Computed values

* YInGa4Al2N8 [No. 6]: DFT-LDA conduction-band effective mass 0.20 m_e
* V2SSeTe2 [No. 156]: PBE+D3(BJ) formation energy -0.53 eV atom⁻¹
* Bi2FeAlO6 [No. 146], (0001) in-plane biaxial strain of +3%, no out-of-plane cell relaxation: DFT (PBEsol) (remark: not the ground state) highest spin moment of any atom 3.941 μB, mean in-plane stress σ∥ (positive = tensile) 9.825 GPa
* SiS2 [No. 14]: PBE+D3(BJ) (remark: without LO-TO splitting) ω_max(Γ) 591 cm⁻¹ [experiment: SiS2 (bulk chain structure of edge-sharing tetrahedra, Ibam): highest zone-centre phonon 630 cm⁻¹ (Raman)]
* Zn2SSe [No. 115], (001) in-plane biaxial strain of +0.75%: DFT (r2SCAN) a 3.934 Å, cell length c 5.482 Å, ρ_calc 4.733 g/cm3, mean nearest-neighbour distance 2.377 Å, d_min(Se–first shell) 2.439 Å, longest center-to-vertex distance in the Se coordination polyhedron 2.439 Å
* Lu2Ni3Si5 [No. 72], uniaxial [010] strain of -1%: DFT (PBE) atomic volume 14.6 Å^3/atom
* zinc blende AlAs [No. 216], (001) in-plane biaxial strain of -4.5%, no out-of-plane cell relaxation: GW (G0W0@PBE) calculated Eg (direct) 3.163 eV [experiment: unstrained AlAs (F-43m): smallest direct gap 3.02 eV]
* Zr2GeSiO8 [I-4], -1.2% uniaxial strain along [001]: DFT (PBEsol) strain-induced change in total energy 1.351 meV/atom, applied uniaxial stress (σ > 0 for tension) -3.277 GPa
* rock salt TiC [No. 225], at a pressure of 8 GPa: MS2 calculated band gap 0.00 eV
* NaLaTi2O6 [No. 38]: DFT (PBE) (remark: doubtful: the cell isn't fully relaxed) calculated band gap 2.21 eV
* L12 TiZn3 [No. 221]: DFT (PBEsol) density of states within about 0.2 eV of the Fermi energy 0.776 states/eV per atom, average electron speed at the Fermi level 3.580 10⁵ m/s
* K2TlScBr6 [Fm-3m]: PET-OMat-S (machine-learned potential) atomic volume 39.6 Å^3/atom
* SiGe [No. 51], (010) in-plane biaxial strain of -1%: DFT (PBE) strain-induced change in total energy 2.425 meV/atom, mean in-plane stress σ∥ (positive = tensile) -1.779 GPa
* GeSiN2O [Cm], -2.4% uniaxial strain along [001]: DFT (PBEsol) atomic volume 12.6 Å^3/atom
* RhPtO4 [No. 47], (001) in-plane biaxial strain of +1.2%: SevenNet-0 (machine-learned potential) strain-induced change in total energy 5.206 meV/atom, mean in-plane stress σ∥ (positive = tensile) 6.138 GPa
* stishovite (SiO2) [No. 136], at a pressure of 4 GPa: rSCAN H − H(P63/mmc) -103.9 meV/atom
* TiSiC2 [No. 156]: DFT (r2SCAN) lowest Γ-point phonon frequency excluding acoustic modes (imaginary reported as negative) 99.86 cm⁻¹
* SrTiO3 [No. 160], (11-20) in-plane biaxial strain of +0.75%: rigid-ion Morse (force field) (remark: doubtful) atomic volume 12.2 Å^3/atom [experiment: unstrained SrTiO3 (Pm-3m): volume 11.91 Å³/atom (diffraction)]
* alpha-MoTe2, (0001) in-plane biaxial strain of +1.5%: rev-vdW-DF2 atomic volume 25.9 Å^3/atom [experiment: unstrained MoTe2 (P63/mmc): volume 24.96 Å³/atom (diffraction)]
* ZrTiV2Si4 [No. 25]: DFT (PBE) formation energy -0.41 eV atom⁻¹
* NaLaPb2O6 [No. 121]: DFT (r2SCAN) atomic volume 14.5 Å^3/atom
* In2GaN3 [Imm2]: DFT (PBE) (remark: doubtful: the gap is so narrow that the bands may be crossed or inverted) calculated band gap 0.06 eV
* SrSc2PbO6 [No. 123]: MACE-MPA-0 (machine-learned potential) atomic volume 14.1 Å^3/atom
* NbSi3C2Ge2 [No. 8]: DFT (PBE) density of states within about 0.2 eV of the Fermi energy 0.190 states/eV per atom